Simulation summary

wurtzite aluminum nitride (space group P63mc) by GW (G₀W₀@PBE) -> calculated Eg (direct) 5.775 eV; vs measured: band gap = 6.2 eV (wurtzite, 298 K)
cubic potassium zinc fluoride by DFT-PBEsol -> Poisson's ratio (Hill) 0.304, speed of sound (longitudinal, polycrystalline) 5.681 km/s, vt (polycrystal) 3.014 km/s, Debye temperature from elastic wave velocities 423.7 K; vs measured: Poisson's ratio = 0.289 (cubic perovskite, 295 K, Hill average of measured single-crystal elastic constants, ultrasonic pulse), longitudinal speed of sound = 5.733 km/s (perovskite, 295 K, Hill average of measured single-crystal constants, ultrasonic pulse), transverse speed of sound = 3.121 km/s (perovskite, 295 K, Hill average of measured single-crystal constants, ultrasonic pulse), Debye temperature = 437.3 K (perovskite, 295 K, from elastic constants, Hill average of measured single-crystal constants, ultrasonic pulse)
ruthenium dioxide (space group P42/mnm), +1% uniaxial strain along [001] by GFN1-xTB (tight binding) -> strain energy Es 0.750 meV per atom, tension-positive uniaxial stress 2.557 GPa
KH (space group Fm-3m) by DFT-PBEsol -> speed of sound (longitudinal, polycrystalline) 4.425 km/s, vt (polycrystal) 2.712 km/s, Debye temperature from elastic wave velocities 318.1 K
AlAsInP (space group P3m1), +2.4% biaxial strain in the (0001) plane by DFT-PBEsol -> strain energy Es 12.36 meV per atom, mean in-plane stress (negative in compression) 3.327 GPa
Ga2La (space group P6/mmm), on the lattice of YGa2 by DFT-r2SCAN -> DOS near EF (about ±0.2 eV) 0.493 states/eV per atom, ⟨vF⟩ 4.787 10⁵ m/s, direction-averaged Drude plasma frequency 3.979 eV, basal-plane Drude plasma energy ħω_p 4.271 eV, intraband plasma energy for polarisation parallel to the c axis 3.319 eV, ρ × λ (directional average) 17.82 10⁻¹⁶ Ω m²
hexagonal diamond Si (space group P63/mmc), at 2 GPa by GW (G₀W₀@PBE) -> calculated Eg 0.9 eV; vs measured: Si (4-layer polytype, P63/mmc) at ambient pressure: band gap = 1.2 eV (optical transmission)
B2 CuSc by DFT-PBEsol -> ρ 5.436 g cm⁻³, mean distance to the closest neighbouring atom 2.782 Å, lattice parameter a 3.212 Å, mean distance between the copper site and the 8 closest atoms 2.782 Å; vs measured: a = 3.256 Å (diffraction)